{"formula": "GaIr3Y2(10-10)", "sg": "P6_3/mmc, no. 194", "case": "4.7 Å film", "xc": "DFT-PBEsol", "surface energy σ [J/m2]": 2.03}
{"formula": "B20 AlPt", "sg": "P2_13, no. 198", "xc": "HSEsol", "theoretical bandgap energy [eV]": 0.00, "experiment": "band gap 0 eV (a metal, no gap)"}